Computed values

MgZn₅O₆ (P31m), -1% biaxial strain in the (10-10) plane
functional: PBE0@PBE
calculated direct gap E_g,dir: 3.622 eV

In₃Ga₂P₂As₃ (R3m), +1% biaxial strain in the (0001) plane, other dimensions held
functional: r2SCAN+rVV10
calculated direct gap E_g,dir: 0.255 eV

Ge3Sn2SiN8 (Pm), +3% uniaxial strain along [100]
functional: PBE
calculated direct gap E_g,dir: 1.342 eV

Mo2S3Se (P3m1), +1% uniaxial strain along [11-20]
functional: HSE06@PBE
calculated direct gap E_g,dir: 1.896 eV

ordered Si₀.₅Ge₀.₅ (Cm)
functional: LDA
calculated direct gap E_g,dir: 0.670 eV

MgTiO₃ (I4/mcm)
functional: LDA+U
calculated direct gap E_g,dir: 2.484 eV
measured: MgTiO3 (R-3): band gap = 3.7 eV (298 K)

SnPbGe₂Se₄ (Pm), +0.75% biaxial strain in the (001) plane
functional: HSE03
calculated direct gap E_g,dir: 1.000 eV

MgS (Fm-3m), on the lattice of MgSe
functional: GW (G0W0 from PBE)
calculated direct gap E_g,dir: 3.804 eV

2H-SiC (P6₃mc), started as wurtzite
functional: LAK
calculated direct gap E_g,dir: 4.912 eV
measured: SiC (3C, F-43m): smallest direct gap = 6.0 eV (298 K)

Sn₃Si₂GeO₁₂ (P2), at 2.5 GPa
functional: HSE06@PBE
calculated direct gap E_g,dir: 3.707 eV

GaAl₂P₃ (P3m1)
functional: HSE06@PBE
calculated direct gap E_g,dir: 2.981 eV

Ta₂O₅ (C2/m), +0.8% uniaxial strain along [010]
functional: HSE06@PBE
calculated direct gap E_g,dir: 5.105 eV
measured: unstrained Ta2O5 (Amm2): band gap = 4.0 eV (powder, diffuse reflectance)

cubic KCaF₃
functional: PBE0@PBE
calculated direct gap E_g,dir: 9.345 eV
measured: KCaF3 (Pnma): band gap = 10.86 eV

wurtzite MgO, +1% biaxial strain in the (10-10) plane
functional: HSE06@PBE
calculated direct gap E_g,dir: 4.964 eV
measured: unstrained MgO (rocksalt, Fm-3m): band gap = 7.67 eV (direct)

scheelite ZrGeO₄, +2.25% uniaxial strain along [001]
functional: HSE06@PBE
calculated direct gap E_g,dir: 6.170 eV

ordered AlP₀.₂₅As₀.₇₅ (P3m1), on the lattice of Ga4PAs3
functional: LDA
calculated direct gap E_g,dir: 1.784 eV

CaCN2 (R-3m), +1% biaxial strain in the (0001) plane
functional: GW (G0W0 from PBE)
calculated direct gap E_g,dir: 6.074 eV

ZrSe2, sheet, +1.2% uniaxial strain along a shortest lattice vector
functional: PBEsol
calculated direct gap E_g,dir: 0.977 eV

CaZn₂N₂ (P3̄m1)
functional: HSE06+D3(BJ)
calculated direct gap E_g,dir: 1.738 eV
measured: band gap = 1.98 eV (trigonal, isostructural to CaMg2N2, ceramic, 10 K, photoluminescence)

ordered Mg₀.₇₅Zn₀.₂₅O (R3̄m), -0.5% uniaxial strain along [11-20]
functional: PBE
calculated direct gap E_g,dir: 3.149 eV

Bi₄Ti₃O₁₂ (I4/mmm), started as Fmmm
functional: HSE06
calculated direct gap E_g,dir: 3.449 eV
ΔE relative to I4/mmm: 0.00 meV atom⁻¹

hexagonal La2O3 (P-3m1)
functional: GW (G0W0 from PBE)
calculated direct gap E_g,dir: 5.786 eV
measured: La2O3 (C-form, Ia-3): optical gap = 5.6 eV (film, onset of strong absorption, UV absorption edge)

In₂Al₃P₂As₃ (Imm2)
functional: HSE06
calculated direct gap E_g,dir: 2.113 eV

spinel CdIn2O4 (Fd-3m), -3% biaxial strain in the (110) plane
functional: HSE06@PBE
calculated direct gap E_g,dir: 2.407 eV